When Hf2ZrNbS8 (space group P3m1) (at 2 GPa) is calculated with r2SCAN+D3(BJ), the volume change is -4.690 %.
We ran PET-OMat-S (machine-learned potential) on V2InO6 (space group C2/m) (+2.25% biaxial strain in the (001) plane) and found that its mean atomic volume is 12.2 Å³ per atom.
When hexagonal V3AlN2 (space group P63/mmc) is calculated with SevenNet-l3i5 (machine-learned potential), the G_Hill is 45.01 GPa, the Young's modulus (Voigt–Reuss–Hill average) is 124.8 GPa, the C11 is 227.3 GPa, the C12 is 152.4 GPa, the C13 is 160.2 GPa and the C33 is 246.9 GPa.
When tetragonal CuSnBi (space group I4mm) is calculated with DFT-LDA (remark: without LO-TO splitting), the ω_max(Γ) is 136 cm⁻¹.
We ran rSCAN on hexagonal-diamond Ge (space group P63/mmc) (+1.5% biaxial strain in the (11-20) plane) and found that its mean atomic volume is 23.5 Å³ per atom. In experiments on unstrained Ge (Fd-3m), the volume is 22.64 Å³/atom (298 K, diffraction).
We ran mTASK on trigonal MgHg2ZnTe4 (space group P3m1) and found that its electron effective mass m* is 0.09 mₑ.
When Ti3TaCd2C2 (space group P3m1) is calculated with r2SCAN meta-GGA, the mean atomic volume is 15.0 Å³ per atom.
We ran DFT (PBEsol) on fergusonite LuNbO4 (space group C2/c) (on the lattice of DyNbO4) and found that its harmonic mean of the directional hole effective masses is 1.726 mₑ, its G_Hill is 62.24 GPa, its Young's modulus (Voigt–Reuss–Hill average) is 162.2 GPa, its Poisson's ratio (Voigt–Reuss–Hill average) is 0.303 and its polycrystalline longitudinal sound velocity is 5.391 km/s.
When trigonal HfWSi2C4 (space group P3m1) (P3m1 order with 10% unlike pairs) is calculated with vdW-DF2, the density of states N(E) averaged over approximately E_F ± 0.4 eV is 0.260 states/eV per atom.
When Ba2TlSbO6 (space group P4/mmm) is calculated with MACE-MPA-0 (machine-learned potential), the C44 is 44.16 GPa, the Poisson's ratio (Voigt–Reuss–Hill average) is 0.265, the polycrystalline longitudinal sound velocity is 4.837 km/s, the transverse sound velocity v_t of the polycrystalline aggregate is 2.736 km/s and the θ_D from the mean sound velocity is 361.3 K.
We ran r2SCAN meta-GGA on tetragonal Zn5SeTe4 (space group I-4) and found that its mean atomic volume is 27.3 Å³ per atom.
We ran PET-OMat-S (machine-learned potential) on alpha-NaCoO2 (+0.5% uniaxial strain along [1-100]) and found that its total energy per atom referenced to zero strain is 0.201 meV atom⁻¹ and its uniaxial stress σ (positive in tension) is 1.344 GPa.